Simulation summary

hybrid DFT (HSE06) predicts that La7Ga16HfO36 [P1] has a theoretical minimum direct band gap of 2.02 eV.

r2SCAN+rVV10 gives the (100) facet of face-centered cubic Cd a vacuum work function of 4.35 eV. Measurements on Cd (A3, P63/mmc) find a work function of 4.1 eV.

DFT (r2SCAN) predicts that Li2CdSiO4 [Pnma] has a volume of 11.0 Å3/atom. Experiment gives it a volume of 11.11 Å³/atom (diffraction).

the study of doping limits (r2SCAN, against HSE06's band edges) predicts that La2BiCuS5 [Pnma] has an EC − EF at the n-type doping limit of 0.66 eV, a p-type doping limit relative to the valence band maximum of -0.18 eV and a larger of the n-type and p-type doping limits of 0.66 eV.

DFT (PBEsol) gives La8V7WO32 [P1] a theoretical density of 5.47 g/cc and a signed distance to the hull of all other phases (positive above) of 36 meV per atom.

hybrid DFT (HSE06) predicts that BaZnSbF [P4/nmm] has a theoretical E_gap of 0.10 eV.

r2SCAN+rVV10 gives Ho4In3 [R-3] a ΔHf of -0.54 eV per atom.

DFT (r2SCAN) gives α-KHF2 an optical dielectric constant calculated with r2SCAN of 1.90.

DFT (r2SCAN) gives the (023) surface of BaNb2O6 [C2221] a surface formation energy of 0.96 J m⁻².

DFT (r2SCAN) predicts that a neutral vacant O site in Sr3Ir2O9 [R-3c] (O-rich regime) has a defect formation enthalpy ΔHf of 1.81 eV.

r2SCAN+rVV10 gives Ba7Sb3O2 [I4/mmm] a surface energy of the most stable facet and termination of 0.40 J m⁻² and a work function of the most stable termination of the lowest-energy surface of 2.21 eV.

DFT (r2SCAN) gives alpha-BiTaO4 (remark: without LO-TO splitting) a highest phonon wavenumber at q = 0 (without LO–TO splitting) of 902 cm-1.

r2SCAN+U gives SrMn3(PO4)3 [Imma] a largest atomic magnetic moment of 4.23 μ_B, a net magnetization of 0.00 T and an energy change from FM to the most stable non-FM ordering of -1 meV per magnetic atom.

the study of doping limits (r2SCAN+rVV10, against HSE06's band edges) gives MgCd2Te3 [Cc] a p-type doping limit relative to the valence band maximum of 0.07 eV, an EC − EF at the n-type doping limit of 0.00 eV and a min(n-type doping limit below CBM, p-type doping limit above VBM) of 0.00 eV.

r2SCAN+rVV10 predicts that Ag2GeTeS2 [Cmc21] has a modulus of elasticity in shear of 13 GPa and a Young's modulus of elasticity of 37 GPa.

hybrid DFT (HSE06) gives KHoTe2 [R-3m] (remark: 4f levels left out) a theoretical minimum direct band gap of 3.03 eV and a theoretical SOC-corrected band gap of 1.62 eV.

DFT (r2SCAN) predicts that Ba5In5O12 [P-1] has a ΔHf of -2.22 eV per atom.

DFT (r2SCAN) gives TaV15P64 [C2] a net magnetic moment μ of 0.00 μB per atom.

RPBE predicts that the (201) surface of Y2Cu2Sn [P4/mbm] (slab: large) has a H adsorption energy (RPBE) of -0.695 eV, an E_ads of CO (RPBE) of -1.07 eV and an E_ads(H) − E_ads(CO) (RPBE) of 0.38 eV.

r2SCAN+rVV10, harmonic gives RuW7S16 [Amm2] a r2SCAN wavenumber of the lowest Γ-point optical phonon (negative when imaginary) of 24 cm-1, a r2SCAN maximum zone-center phonon frequency without the nonanalytic correction of 438 cm-1, a lowest phonon frequency at cell-doubling wave vectors from r2SCAN (negative values denote imaginary modes) of 17 cm-1, a r2SCAN most negative phonon frequency (0 if no imaginary modes) of 0 cm-1, an ω_max (r2SCAN) of 439 cm-1 and a mean phonon wavenumber at the r²SCAN level of 278 cm-1.

DFT (r2SCAN) gives Ba3FeTa2O9 [P-3m1] a modulus of elasticity in shear of 66 GPa and a Young's modulus of elasticity of 172 GPa.

DFT (r2SCAN) predicts that the (210) facet of Hf2AlSi2 [P4/mbm] has a vacuum work function of 4.28 eV.

hybrid DFT (HSE06) predicts that La2Sn2O7 [P-1] has a theoretical E_gap of 3.92 eV. Experiment gives La2Sn2O7 (pyrochlore, Fd-3m) a band gap of 4.5 eV.

DFT (r2SCAN) gives Ag24CrSb7O32 [P1] a ΔHf of -0.78 eV per atom.